DFT results

crystal & symmetry & system & functional & remark & result & lab value \\
\hline
MgHfBi intermetallic & P4/nmm & - & anisotropic Eliashberg theory in PBEsol & - & critical temperature within the anisotropic Migdal–Eliashberg formalism 0.0 K & - \\
SrGaSiH & P3m1 & - & r2SCAN meta-GGA & - & calculated min. direct gap 1.45 eV & - \\
Zr4HCl4 & R3m & - & r²SCAN+rVV10 & - & mass density 4.64 g/cc; energy above the convex hull of competing phases 36 meV/atom; atomization energy per atom 4.95 eV atom⁻¹; electronic density of states at the Fermi level N(E$_F$) 0.33 per eV per atom & - \\
NaSr3F6 & R-3m & - & rev-vdW-DF2 & - & total magnetic moment per atom 0.00 μB/atom & - \\
RbKAgPS$_4$ & I-4 & wavelength: 1064 & crystal optics for second-harmonic generation (r²SCAN's bands, shifted to HSE06's gap) & - & Δn at 1064 nm 0.074; minimum phase-matchable second-harmonic wavelength λ$_{SH}$ 536 nm & - \\
Ta4NiH5 & I-4m2 & - & r2SCAN meta-GGA & - & heat of formation -0.12 eV atom⁻¹ & - \\
IBr & Cmcm & - & rev-vdW-DF2 & - & total magnetic moment per atom 0.00 μB/atom & - \\
Ac$_3$TiBi$_5$ intermetallic & P6$_3$/mcm & - & PBEsol, quasi-harmonic to first order & - & orientationally averaged linear TEC α at T = 300 K (GGA-PBEsol) 14.0 ×10⁻⁶ K⁻¹; mean linear CTE (300–1000 K, PBEsol) 14.1 ×10⁻⁶ K⁻¹; average Grüneisen parameter at 300 K (PBEsol) 1.74; thermal pressure coefficient αK_T at 300 K (PBEsol) 2.30 MPa/K & - \\
Mg$_3$Cd$_2$ intermetallic & P4/mbm & - & r2SCAN meta-GGA & - & mass density 4.47 g/cc; energy above the convex hull of competing phases 66 meV/atom; atomization energy per atom 1.49 eV atom⁻¹; electronic density of states at the Fermi level N(E$_F$) 0.33 per eV per atom & - \\
Li$_2$AgB (lithium silver boride) & P-3m1 & - & r2SCAN meta-GGA & - & heat of formation -0.13 eV atom⁻¹ & - \\
CsRbSc$_2$O$_4$ (cesium rubidium scandium oxide) & Pm & - & r2SCAN meta-GGA & - & mass density 5.00 g/cc; atomization energy per atom 5.44 eV atom⁻¹ & - \\
Li$_2$CuAl intermetallic & F-43m & - & phonons alone in PBEsol, at 300 K & - & electron mean free path at 300 K 13.6 nm & - \\
RaZrO3 & Pm-3m & - & the Bethe-Salpeter equation (on r²SCAN's bands) & - & Bethe-Salpeter binding energy E$_b$ of the first singlet exciton 0.353 eV; energy separation from S$_1$ to the first bright excitonic state 22 meV; total oscillator strength density of the lowest-lying bright exciton 2.52 per nm³; E(S$_1$) − E(T$_1$) 20.2 meV & - \\
RbNbO3 & R3m & - & GGA-PBEsol & - & cell volume per atom 13.4 Å³ per atom & RbNbO3 (P-1): volume 17.27 Å³/atom (diffraction) \\
cubic HfMo$_2$O$_8$ & P2$_1$3 & - & r2SCAN meta-GGA & without LO-TO splitting & highest-frequency Γ mode without LO–TO splitting 1022 cm-1 & - \\
CaGaAlAs$_2$ (calcium gallium aluminum arsenide) & P6$_3$mc & - & GW (G₀W₀@r²SCAN) & - & calculated electronic band gap 1.04 eV & - \\